DFT results

half-Heusler TiPtGe (space group F-43m), +1.6% biaxial strain in the (001) plane, other dimensions held
functional: GW (G0W0@PBEsol)
calculated E_g: 1.17 eV

WTeMo2O12 (space group P4), -2.25% biaxial strain in the (100) plane
functional: GGA-PBE
calculated E_g: 0.80 eV

C3Si (space group P-4m2)
functional: r²SCAN
calculated E_g: 1.66 eV

α-BiFeO3, +2% uniaxial strain along [0001]
functional: r²SCANh
calculated E_g: 2.99 eV

ScAl3N4 (space group Pm-3m)
functional: PBE0
calculated E_g: 4.17 eV

CdP2 (space group I4122)
functional: HSE06@PBE
calculated E_g: 1.42 eV
measured: CdP2 (P43212): band gap = 2.02 eV (single crystal, 293 K)

PbSnTe2 (space group Pmma), +1% biaxial strain in the (001) plane, other dimensions held
functional: GGA-PBEsol
calculated E_g: 0.00 eV

trigonal ordered Mg0.5Cd0.5Se (space group P3m1), on the lattice of MgCdS2
functional: GLLB-SC
calculated E_g: 3.23 eV

tetragonal MnPd2Sb (space group P4/mmm), spins ferromagnetic
functional: AM05
calculated E_g: 0.00 eV

tetragonal PbSi2N4 (space group I-42d)
functional: HSE06@PBE
calculated E_g: 1.94 eV

In2GaAlP4 (space group P-4m2)
functional: B3PW91
calculated E_g: 2.44 eV
measured: Al0.25Ga0.25In0.5P (alloy, F-43m): band gap = 2.25 eV (disordered alloy, at direct-indirect crossover composition)

Ge2CSe6 (space group C222)
functional: PBEsol+D3
calculated E_g: 0.00 eV

rhombohedral CdSnO3 (space group R32)
functional: HSE06@PBE
calculated E_g: 1.92 eV
measured: CdSnO3 (Pnma): band gap = 3.0 eV (powder)

tetragonal La2ZnNbO6 (space group P4/mmm), on the lattice of La2ZnVO6
functional: GGA-PBE
calculated E_g: 0.00 eV

cinnabar HgTe (space group P3121)
functional: GW (G0W0@LDA)
calculated E_g: 0.63 eV
measured: HgTe (F-43m): band gap = 0.0 eV (300 K)

tetragonal Li2InPTe (space group P4/mmm)
functional: r²SCAN
calculated E_g: 0.00 eV